Simulation summary

MoFeSn (P63/mmc), -3% biaxial strain in the (0001) plane, other dimensions held by PBEsol → net moment 0.0 μB/atom
trigonal NiMo3Ti2 (P3m1, trigonal) by PBEsol → volume 15 Å³/atom
Cr3GaB4 (Pmmm) by PET-OMat-S (machine-learned potential) → volume 9 Å³/atom
HfAuTeSe (R3m), at 8 GPa by PBE → density of states within about 0.2 eV of the Fermi level 0.585 states/eV per atom, mean Fermi velocity 5.066 10⁵ m/s
rhombohedral Ti4TaC5 (R-3m, rhombohedral), uniaxial strain ε = +1.5% along [0001] by GFN1-xTB (tight binding) → volume 9 Å³/atom
Ba3HfZr2O9 (Cmmm) by SevenNet-0 (machine-learned potential) → lowest optical phonon at the zone centre (negative if imaginary) 69.42 cm⁻¹
orthorhombic Ti2VHfO8 (Pmm2, orthorhombic) by MACE-MPA-0+D3(BJ) (machine-learned potential) → lowest optical phonon at the zone centre (negative if imaginary) -122.0 cm⁻¹
tungsten(IV) sulfide (WS2), sheet by HSE06 (remark: doubtful: the step to a band edge, which was taken from another method's bands, may not hold here) → calculated band gap 2.4 eV
beta-tridymite silicon(IV) oxide (P63/mmc, hexagonal), -0.8% (10-10) biaxial strain by LDA → calculated smallest direct gap 6.640 eV; vs measured: unstrained SiO2 (P42/mnm): optical gap 8.75 eV (single crystal, 290 K, optical absorption threshold)
rhombohedral ordered Ta0.5Nb0.5C (R-3m, rhombohedral), +3.6% (0001) biaxial strain, out-of-plane dimension fixed by PET-OMAD-S (machine-learned potential) → energy relative to the unstrained cell 53.60 meV/atom, mean in-plane stress, positive in tension 20.43 GPa
rhombohedral Cs6OCl4 (R-3c, rhombohedral) by r2SCAN+D4 → calculated band gap 2.3 eV
tetragonal ordered Hf0.5Zr0.5N (P4/mmm, tetragonal) by PBE → energy of formation -1.7 eV/atom